Simulation summary

Calculations on smithsonite (ZnCO3) (R-3c) (-3% biaxial strain in the (11-20) plane) with r2SCAN yield a lowest q = 0 optical phonon frequency ν_opt (minus sign if imaginary) of 142.1 cm-1, a directionally averaged lattice thermal conductivity κ_L at 300 K of 6.740 W/m-K, a 300 K lattice thermal conductivity (LTC) transverse to the c axis of 6.705 W/m-K, a c-axis component of the lattice thermal conductivity tensor at 300 K of 6.811 W/m-K and a lattice thermal conductivity (κ_xx + κ_yy + κ_zz)/3 at 300 K with one isotope per element of 6.866 W/m-K. As measured, unstrained ZnCO3 (R-3c) has a thermal conductivity of 3.43 W/(m K) (polycrystal, 97% dense, 308 K, steady state). As measured, unstrained ZnCO3 (smithsonite, R-3c) has a thermal conductivity of 2.56 W/(m K) (298 K). Calculations on Zr3As4 (I-43d) with PET-OMat-S (machine-learned potential) yield a lowest q = 0 optical phonon frequency ν_opt (minus sign if imaginary) of 75.96 cm-1. With r2SCAN, we obtain for B2 RhAl (Pm-3m) (-1% biaxial strain in the (110) plane) a lowest q = 0 optical phonon frequency ν_opt (minus sign if imaginary) of 285.3 cm-1. With LDA, we obtain for CdPbF6 (R-3) ((0001) biaxial strain, ε = +3%) a lowest q = 0 optical phonon frequency ν_opt (minus sign if imaginary) of 67.29 cm-1. With PBEsol, we obtain for B3AlN3As (Cm) a lowest q = 0 optical phonon frequency ν_opt (minus sign if imaginary) of 190.9 cm-1. With PET-MAD-S 1.6 (machine-learned potential), we obtain for CdHgSe2 (R3m) a lowest q = 0 optical phonon frequency ν_opt (minus sign if imaginary) of 18.82 cm-1. Calculations on InGa2Sb2As (Imm2) with PBEsol yield a lowest q = 0 optical phonon frequency ν_opt (minus sign if imaginary) of 51.71 cm-1, a directionally averaged lattice thermal conductivity κ_L at 300 K of 14.02 W/m-K and a lattice thermal conductivity (κ_xx + κ_yy + κ_zz)/3 at 300 K with one isotope per element of 14.16 W/m-K. With PET-OMAD-S (machine-learned potential), we obtain for SnPbGe4 (Imm2) (+4.5% shear strain between [010] and [100]) a lowest q = 0 optical phonon frequency ν_opt (minus sign if imaginary) of 32.64 cm-1. With MACE-MPA-0 (machine-learned potential), we obtain for CaAgCu (P4/nmm) a lowest q = 0 optical phonon frequency ν_opt (minus sign if imaginary) of 83.88 cm-1. Calculations on Sc2NiAl (P4/mmm) (fixed Sc2NiIn cell) with r2SCAN yield a lowest q = 0 optical phonon frequency ν_opt (minus sign if imaginary) of 120.3 cm-1. Calculations on Ba2HFBr2 (P-4m2) with vdW-DF2 yield a lowest q = 0 optical phonon frequency ν_opt (minus sign if imaginary) of 71.14 cm-1. Calculations on MoNbW2C2 (Pm) with PBEsol yield a lowest q = 0 optical phonon frequency ν_opt (minus sign if imaginary) of 137.4 cm-1, a λ_e-ph of 0.380 and an electron mean free path at 300 K of 8.158 nm. With PBEsol, we obtain for ZrTiGe2O8 (Immm) (at 2.5 GPa) a lowest q = 0 optical phonon frequency ν_opt (minus sign if imaginary) of 50.35 cm-1. Calculations on δ-Al3Ni2 (P-3m1) (+0.75% [0001]/[11-20] shear strain) with PBEsol yield a lowest q = 0 optical phonon frequency ν_opt (minus sign if imaginary) of 202.4 cm-1. Calculations on NSe (C2/c) with rVV10 yield a lowest q = 0 optical phonon frequency ν_opt (minus sign if imaginary) of 32.49 cm-1. Calculations on La2ScZn (P4mm) with PET-OMat-S (machine-learned potential) yield a lowest q = 0 optical phonon frequency ν_opt (minus sign if imaginary) of 62.96 cm-1. With MACE-MPA-0 (machine-learned potential), we obtain for Mg2Pb3S3Se2 (R-3m) ((10-10) biaxial strain, ε = -2%) a lowest q = 0 optical phonon frequency ν_opt (minus sign if imaginary) of 26.24 cm-1. Calculations on Te3SeO8 (C2) with r2SCAN yield a lowest q = 0 optical phonon frequency ν_opt (minus sign if imaginary) of 34.54 cm-1. With PET-MAD-S 1.6 (machine-learned potential), we obtain for Al4NP2Bi (P-4m2) (fixed Al4NP2Sb cell) a lowest q = 0 optical phonon frequency ν_opt (minus sign if imaginary) of 49.90 cm-1. Calculations on CaClI (C2/m) (uniaxial [001] strain of -3%) with SevenNet-l3i5+D3(BJ) (machine-learned potential) yield a lowest q = 0 optical phonon frequency ν_opt (minus sign if imaginary) of 37.19 cm-1. Calculations on SrTiO3 (P21/m) (uniaxial [001] strain of +3%) with r2SCAN yield a lowest q = 0 optical phonon frequency ν_opt (minus sign if imaginary) of 60.98 cm-1, a one-third of the trace of the high-frequency dielectric tensor of 3.327 and an isotropically averaged refractive index n(λ → ∞) of 1.824. Measurements on unstrained SrTiO3 (Pm-3m) find a refractive index of 2.41 (visible light). Measurements on unstrained SrTiO3 (perovskite, Pm-3m) find an electronic permittivity of 5.2. Calculations on MgHg3SSe2Te (Cm) ((100) biaxial strain, ε = -1.2%) with SevenNet-l3i5+D3(BJ) (machine-learned potential) yield a lowest q = 0 optical phonon frequency ν_opt (minus sign if imaginary) of 11.62 cm-1. Calculations on In2Al2N3As (Cmm2) with SG4 yield a lowest q = 0 optical phonon frequency ν_opt (minus sign if imaginary) of 82.52 cm-1. Calculations on Sr6S5Se (C2/m) ((001) biaxial strain, ε = +2.25%) with HSE06 yield a lowest q = 0 optical phonon frequency ν_opt (minus sign if imaginary) of 89.88 cm-1. Calculations on PbGe2SSeTe (I4mm) (fixed Sn2PbSSeTe cell) with r2SCAN yield a lowest q = 0 optical phonon frequency ν_opt (minus sign if imaginary) of -123.2 cm-1. With PBEsol, we obtain for ZrPdGe2 (P4/nmm) a lowest q = 0 optical phonon frequency ν_opt (minus sign if imaginary) of 87.67 cm-1, a basal-plane resistivity due to electron-phonon scattering at 300 K of 28.60 uOhm cm, a c-axis electron-phonon resistivity at 300 K of 46.04 uOhm cm, a λ_e-ph of 0.392 and an electron mean free path at 300 K of 5.837 nm. Calculations on Pb4S3Te (R3m) with r2SCAN yield a lowest q = 0 optical phonon frequency ν_opt (minus sign if imaginary) of 22.98 cm-1. Calculations on Pb3Sn3SeS5 (Cm) ((100) biaxial strain, ε = +0.75%) with PBEsol yield a lowest q = 0 optical phonon frequency ν_opt (minus sign if imaginary) of 43.76 cm-1. Calculations on Nb3Pd (Pm-3n) with r2SCAN yield a lowest q = 0 optical phonon frequency ν_opt (minus sign if imaginary) of 77.17 cm-1. Calculations on Ga3In2As4Sb (Cm) with PBEsol yield a lowest q = 0 optical phonon frequency ν_opt (minus sign if imaginary) of 46.78 cm-1. With r2SCAN, we obtain for Ca4Pt2FeNiN2 (I4/mmm) (+0.8% biaxial strain in the (001) plane) a lowest q = 0 optical phonon frequency ν_opt (minus sign if imaginary) of 33.43 cm-1. Calculations on SrIn2S2Se2 (Cccm) with PET-MAD-S 1.6+D3(BJ) (machine-learned potential) yield a lowest q = 0 optical phonon frequency ν_opt (minus sign if imaginary) of 49.33 cm-1, a directionally averaged lattice thermal conductivity κ_L at 300 K of 2.197 W/m-K and a lattice thermal conductivity (κ_xx + κ_yy + κ_zz)/3 at 300 K with one isotope per element of 2.213 W/m-K.